AgCuAl3 [R3m] | r2SCAN | DOS near E_F (about ±0.2 eV) 0.269 states/eV per atom
LiPtIn2 [Fm-3m] | PBEsol | DOS near E_F (about ±0.2 eV) 0.248 states/eV per atom | mean Fermi speed 10.87 10⁵ m/s | ħω_p (directional average) 7.024 eV | ρ_0λ averaged over transport directions 11.72 10⁻¹⁶ Ω m²
rock-salt lanthanum monosulfide [Fm-3m] | r²SCAN+D4 | DOS near E_F (about ±0.2 eV) 0.546 states/eV per atom | mean Fermi speed 7.307 10⁵ m/s
HfReS2Se2 [P-6m2], lattice fixed to that of MoReS2Se2 | r2SCAN | DOS near E_F (about ±0.2 eV) 0.620 states/eV per atom
MnSnO3 [R3c] | LDA (remark: doubtful) | DOS near E_F (about ±0.2 eV) 0.104 states/eV per atom
B2NAs [P3m1] | LDA | DOS near E_F (about ±0.2 eV) 0.047 states/eV per atom
Mn2FePd3 [Cmmm] | LAK | DOS near E_F (about ±0.2 eV) 0.471 states/eV per atom | spin polarisation of the electronic states near the Fermi level -47.21 % | maximum local spin moment 3.950 μ_B
TiMoSe4 [P-6m2], +1% uniaxial strain along [0001] | PBE+rVV10L (remark: doubtful) | DOS near E_F (about ±0.2 eV) 0.233 states/eV per atom
CoPt3Ni2Si3 [P3m1] | vdW-DF-C09 | DOS near E_F (about ±0.2 eV) 0.881 states/eV per atom | spin polarisation of the electronic states near the Fermi level -62.87 % | maximum local spin moment 1.795 μ_B
Ni2AsBr [P-6m2], lattice fixed to that of Ni2PBr | r2SCAN | DOS near E_F (about ±0.2 eV) 0.766 states/eV per atom | mean Fermi speed 2.882 10⁵ m/s
TiMoAlC [P-3m1], at 4 GPa | r2SCAN | DOS near E_F (about ±0.2 eV) 0.290 states/eV per atom
Ag3Zn3Sn2 [Pmm2] | PBE | DOS near E_F (about ±0.2 eV) 0.319 states/eV per atom
Hf3Te4 [R-3m], +1.5% biaxial strain in the (0001) plane | rev-vdW-DF2 | DOS near E_F (about ±0.2 eV) 0.765 states/eV per atom
LaZnSbS [P4/nmm], biaxially strained by -1.5% in the (100) plane | PBE | DOS near E_F (about ±0.2 eV) 0.131 states/eV per atom | strain energy 1.617 meV atom⁻¹ | ⟨σ_∥⟩ (tension positive) -0.636 GPa
YBaCuFeO5 [P4mm], uniaxially strained by +3% along [001] | rSCAN | DOS near E_F (about ±0.2 eV) 0.100 states/eV per atom | spin polarisation of the electronic states near the Fermi level 26.95 % | maximum local spin moment 3.628 μ_B
SnSi3C2Ge2 [Pmm2], uniaxial [010] strain of +1.5%, laterally clamped | PBE | DOS near E_F (about ±0.2 eV) 0.337 states/eV per atom
AuSn8Sb [C222], pressure: 8 GPa | PW91 | DOS near E_F (about ±0.2 eV) 0.485 states/eV per atom
InPGe [P63/mmc] | PBEsol (remark: doubtful) | DOS near E_F (about ±0.2 eV) 0.483 states/eV per atom
Fe2AsCl, 2D form, +1.6% uniaxial strain along the shortest lattice vector | PBE | DOS near E_F (about ±0.2 eV) 0.431 states/eV per atom | spin polarisation of the electronic states near the Fermi level 47.98 % | maximum local spin moment 2.380 μ_B
cubic Laves phase erbium dialuminide | PBE (remark: doubtful: the run may have ended in a false, metastable or unconverged electronic or spin state) | DOS near E_F (about ±0.2 eV) 5.182 states/eV per atom | spin polarisation of the electronic states near the Fermi level -90.17 % | maximum local spin moment 2.451 μ_B [measured: ordered moment 8.3 μB (for Er, neutron powder diffraction)]
RuCoSi4 [P4/mmm], pressure: 8 GPa | PBEsol | DOS near E_F (about ±0.2 eV) 0.385 states/eV per atom
Zr2VN3 [Immm] | TPSS | DOS near E_F (about ±0.2 eV) 0.387 states/eV per atom | spin polarisation of the electronic states near the Fermi level 15.94 % | maximum local spin moment 1.429 μ_B
Nb2CN [P3m1], biaxially strained by +3% in the (0001) plane | r²SCAN+rVV10 | DOS near E_F (about ±0.2 eV) 0.552 states/eV per atom | mean Fermi speed 4.660 10⁵ m/s
MoP (molybdenum phosphide) [I4_1md], lattice fixed to that of TaP | PBE | DOS near E_F (about ±0.2 eV) 0.697 states/eV per atom | mean Fermi speed 3.564 10⁵ m/s